r²SCAN gives the modified-fluorite RuO2(110) surface (6.8 Å thick layer) a work function φ of 4.95 eV. When RuO2 (tetragonal, P42/mnm) is measured, the work function is 5.2 eV.
r²SCAN predicts that the Sn2Ir(111) surface (space group Fm-3m, cubic) (11.0 Å thick layer) has a work function φ of 4.58 eV.
PBE+D3(BJ) gives a sheet of O1-CoO2 (space group P-3m1) (1 layer) a DOS within ~0.2 eV of E_F of 0.710 states/eV per atom, a spin polarisation in the vicinity of the Fermi level of -89.75 % and a maximum spin magnetic moment on a single atom of 0.760 μB.
optB88-vdW gives the TiSiGe(110) surface (space group F222, orthorhombic) (8.4 Å thick layer) a DOS within ~0.2 eV of E_F of 0.551 states/eV per atom.
PET-OMAD-S (machine-learned potential) predicts that Zn substituting for Ga in GaIn3N4 (space group P-43m) (1 in 4) has a substitution energy E_sub of 1.88 eV.
PW91 predicts that a (010) film of PbCO3 (about 8 Å thick, with Se for the outermost O) has an IP of 4.96 eV.
GGA-PBEsol gives a film with its surfaces parallel to the (111) planes of Na2S (thickness ≈ 11 Å, K substituted for the outermost Na) a computed E_g of 1.49 eV.
HSE03 gives InAlB10As12 (space group Cm, monoclinic) a computed E_g of 0.66 eV.
GGA-PBE predicts that Ta substituting for Mo (site 4 of 4) in Pt3IrMo4 (space group Pmm2, orthorhombic) (x_Ta = 25%) (remark: doubtful: the average over energy may be far from the value at the Fermi level itself, and can even change the other way) has a DOS within ~0.4 eV of E_F of 0.641 states/eV per atom.
r²SCAN gives NbTaAg2O6 (space group R3, rhombohedral) a computed E_g of 2.31 eV.
PET-MAD-S 1.6 (machine-learned potential) gives Zr substituting for W in MoWTaN3 (space group P3m1, trigonal) (1-in-4 replacement) a substitution energy E_sub of -3.60 eV.
GGA-PBE predicts that FeHfGe (space group P31m, trigonal) has a DOS within ~0.4 eV of E_F of 0.682 states/eV per atom.
PW91 gives NbTa2N3 (space group Imm2, orthorhombic) a DOS within ~0.4 eV of E_F of 0.118 states/eV per atom.
LDA predicts that Nb2Ta4AsPC4 (space group Cm, monoclinic) (remark: doubtful: it includes the strain energy of another functional's geometry) has a mixing enthalpy with respect to Pm Ta2NbPC2 and Pm Ta2NbAsC2 of -1.134 meV per atom.
SCAN predicts that the SiGeC2(100) surface (space group P-4m2, tetragonal) (hydrogen-terminated film, 7.9 Å thick) has an IP of 4.89 eV.
LDA predicts that a nanosheet of TiSSe (space group P3m1, trigonal) (1 monolayer) has a DOS within ~0.2 eV of E_F of 0.268 states/eV per atom.
GGA-PBE gives the Ni2CoFe(110) surface (space group Pmmm, orthorhombic) (6.0 Å thick layer) a DOS within ~0.2 eV of E_F of 0.947 states/eV per atom, a spin polarisation in the vicinity of the Fermi level of -68.65 % and a maximum spin magnetic moment on a single atom of 2.792 μB.
GGA-PBEsol gives the Pb2SSe(11-20) surface (space group R-3m, rhombohedral) (6.4 Å thick layer) a work function φ of 4.38 eV.
HSE06+D3(BJ) predicts that In4AlGa3S4Se4 (space group Pm) has a computed E_g of 1.62 eV.
GGA-PBEsol predicts that a neutral Al-site vacancy in A15 AlMo3 (32-atom supercell) has a DOS within ~0.4 eV of E_F of 0.458 states/eV per atom.
r²SCAN+rVV10 predicts that the rock-salt BiY(001) surface (space group Fm-3m, cubic) (12.7 Å thick layer) has a computed E_g of 0.00 eV. Measurements on bulk BiY (Fm-3m) find a band gap of 0 eV (metallic, no gap).
PBEsol+D3 predicts that the monoclinic In2Ge2O7(110) surface (10.6 Å thick layer) has an E_surf of 1.14 J m⁻².
GGA-PBEsol gives Ni substituting for Cu in cuprite Cu2O (1-in-16 replacement) a total spin moment per cell of 0.983 μB and a maximum spin magnetic moment on a single atom of 0.484 μB.
LDA predicts that the TaTiSi4(100) surface (space group Pmma, orthorhombic) (5.3 Å thick layer) has an E_surf of 1.83 J m⁻².